Computed values

iron aluminum silicide (Fe5Al4Si) (No. 123); LDA+SOC; density of states within about 0.2 eV of the Fermi level: 1.081 states/eV per atom; largest spin moment on one atom: 0.694 μB; largest orbital moment on one atom, in size: 0.039 μB
hafnium tantalum molybdenum carbide (HfTa2MoC4) (No. 119), neutral missing Mo atom, 32-atom simulation cell; DFT-HSE06; density of states within about 0.4 eV of the Fermi level: 0.238 states/eV per atom
molybdenum nitride (MoN) (No. 194), Pt atom occupying a Mo lattice site (site 2 of 2), 1/16 substitution; DFT-HSE06 (remark: doubtful); density of states within about 0.4 eV of the Fermi level: 0.301 states/eV per atom
Cs2MgBr2Cl2 (I4/mmm); DFT-HSE06; formation energy: -2.00 eV per atom
monoclinic FeAsO4; DFT-HSE06 (remark: not the ground state); calculated band gap: 3.80 eV
Ga2PAs (Pmc21); DFT-HSE06; density: 4.715 g/cm³; mean distance to the nearest neighbour: 2.388 Å; lattice constant a: 3.929 Å; lattice constant b: 6.803 Å; lattice constant c: 6.466 Å; mean distance from As to its 4 nearest neighbours: 2.448 Å
CmAs(001) surface (No. 225), film 14.5 angstroms in thickness; HISS; calculated band gap: 0.00 eV
Ga4Bi3SbS8 (No. 166); MS1 (remark: doubtful: it includes the strain energy of another functional's geometry); energy of mixing from GaBiS2 and GaSbS2 in the R-3m structure: 2.007 meV/atom
Ni2Ag2Cu2Al9 intermetallic (No. 156), Fe atom occupying a Cu lattice site (site 2 of 2), 1/6 substitution; DFT (LDA) (remark: doubtful: it includes the strain energy of another functional's geometry); substitution energy: -0.79 eV
rubidium sodium rhodium chloride (Rb2NaRhCl6) (No. 164), (10-10) facet, film 12.0 angstroms in thickness; DFT-HSE06; ionization energy: 6.53 eV
Au2SiO3 (No. 9); DFT-r2SCAN; electron effective mass: 0.89 electron masses
lead tin sulfide (Pb4Sn3S7) (No. 160); DFT-HSE06; calculated widest gap near the Fermi level: 0.493 eV; calculated gap between filled and empty levels: 0.493 eV
Li2SrAsH (Cmcm); SG4; static dielectric constant: 20.7
thorium antimonide (ThSb), (110)-oriented film, roughly 11 Å in thickness, outermost Th sites occupied by Gd; DFT-r2SCAN; work function: 3.85 eV
ZrNi2 (I4/mmm); DFT-PBEsol; volume: 13.9 Å³ per atom; vs expt.: ZrNi2 (Fd-3m): volume = 13.78 Å³/atom (diffraction)
ordered SrMg0.8Zn0.2 (No. 123), Ga atom occupying a Zn lattice site, 1/4 substitution; DFT-r2SCAN; substitution energy: -0.59 eV
LuScS2Br2, neutral missing Lu atom in a sheet, relative to the pure elements, supercell of 36 atoms; DFT-r2SCAN; formation energy: 10.35 eV
zirconium gallium tin carbide (Zr4GaSnC2) (No. 187), (11-20) facet, film 6.6 angstroms in thickness; DFT-r2SCAN; mean distance to the nearest neighbour: 2.320 Å; distance between the film's outermost nuclei: 4.993 Å; shortest distance between two atoms: 2.143 Å
Sc2S2Se(100) surface (No. 71), film 7.4 angstroms in thickness; rev-vdW-DF2 (remark: doubtful: it includes the strain energy of another functional's geometry); surface energy: 1.03 J/m²
cesium manganese vanadium chloride (CsMnVCl6) (No. 149); DFT-PBEsol; volume: 29.7 Å³ per atom
hafnium vanadium carbide (Hf2VC3) (No. 139), (110) facet, film 9.0 angstroms in thickness; DFT-r2SCAN; density of states within about 0.2 eV of the Fermi level: 0.279 states/eV per atom
magnesium iron rhodium germanide (Mg2FeRh4Ge) (No. 123), neutral antisite Fe on the Mg sublattice (site 2 of 2), 32-atom simulation cell; DFT-r2SCAN; density of states within about 0.4 eV of the Fermi level: 0.259 states/eV per atom; spin polarisation near the Fermi level: -17.06 %; net spin moment of the cell: 23.27 μB; largest spin moment on one atom: 3.548 μB
lanthanum antimonide (LaSb), (110)-oriented film, thickness: approx. 15 Å; vdW-DF3-opt2 (remark: doubtful); work function: 3.73 eV
scandium zirconium titanium silicide (ScZr4TiSi4) (No. 83), Ga atom occupying a Si lattice site, 1/16 substitution; DFT-r2SCAN; substitution energy: 0.70 eV
Hf2Ti3Nb3C4 (P3m1), neutral Ti vacancy (site 1 of 3), 48-atom cell, from the pure elements; r2SCAN+SOC (remark: doubtful: it includes the strain energy of another functional's geometry); formation energy: 4.59 eV
MgCu2SiS4(100) surface (No. 121), film 13.4 angstroms in thickness; DFT-PBEsol; electron affinity: 4.52 eV
ScHfAg intermetallic (No. 62), (110) facet, film 8.5 angstroms in thickness; DFT-r2SCAN; work function: 3.39 eV
Y2ZnSn (P21/m), (010) surface, 4.2 Å film; BEEF-vdW (remark: doubtful: it includes the strain energy of another functional's geometry); surface energy: 1.09 J/m²
YRuAl11 (P-1), neutral Al vacancy (next to 9 Al, 1 Ru and 2 Y), 26-atom cell, from the pure elements; DFT-PBEsol; formation energy: 0.56 eV
MgCdSc3Ag (I4/mmm); DFT-r2SCAN; bulk modulus: 69 GPa
strontium magnesium indium germanide (SrMg2InGe) (No. 107), (100) facet, film 6.8 angstroms in thickness; DFT-PBEsol; work function: 3.55 eV
francium iron fluoride (Fr3FeF6) (No. 225); N12; largest spin moment on one atom: 4.065 μB